DFT results

DFT-PBEsol gives MgNa2SnSe4 (space group I-4) an electron effective mass m* of 0.24 m_0.
DFT-r2SCAN gives Sc2MnPt9 (space group I4/mmm) (I4/mmm order with 67% unlike pairs) (remark: not the ground state) a heat of formation of -0.91 eV per atom.
vdW-DF2 predicts that Ba2IrO4 (space group P4/mmm) has a calculated bandgap of 0.18 eV. In the lab, Ba2IrO4 (I4/mmm) shows a band gap of 0.11 eV (film, 295 K, optical absorption edge).
DFT-HSE06 predicts that La2Co2ZnCd (space group P-3m1) (on the lattice of La2Pd2ZnCd) has a density of states within about 0.4 eV of the Fermi energy of 0.665 states/eV per atom, a spin polarization ratio near the Fermi energy of -11.60 % and a maximum atom-resolved spin moment of 2.077 μB.
DFT-HSE06 gives 2H-barium nickelate (+2% biaxial strain in the (0001) plane) (remark: doubtful: two programs disagree under PBEsol) an elastic strain energy of 6.425 meV per atom.
AM05 predicts that VCr2GaB4 (space group Pmmm) has a density of states within about 0.2 eV of the Fermi energy of 0.476 states/eV per atom.
PET-MAD-S 1.6 (machine-learned potential) gives Zn4Mg3Se3Te4 (space group R3m) a C44 of 16.49 GPa, a ν_VRH of 0.302, a longitudinal wave velocity of the polycrystalline aggregate of 3.923 km/s, a transverse wave speed c_T in a polycrystalline solid of 2.090 km/s and an elastic-constant Debye temperature T_D of 229.3 K.
DFT (LDA) predicts that Sn4B2TeSe (space group P-6m2) has a V/N of 19.9 A^3/atom.
TPSS gives SrMnSb2 (space group P4/nmm) (+0.75% biaxial strain in the (001) plane) a maximum atom-resolved spin moment of 3.834 μB. When unstrained SrMnSb2 (orthorhombic Pnma) is measured, the ordered moment is 4 μB (single crystal, for Mn, 80 K, single-crystal neutron diffraction).
SCAN predicts that L12 Pt3Ag (space group Pm-3m) (remark: doubtful) has a density of states within about 0.2 eV of the Fermi energy of 0.860 states/eV per atom.
DFT-HSE06 predicts that RbAgSiBr6 (space group P312) has a calculated direct gap E_g,dir of 2.913 eV.
DFT-PBEsol gives AgCuHgSnTe4 (space group I-4) (+3% uniaxial strain along [100], other dimensions held) a calculated bandgap of 0.00 eV.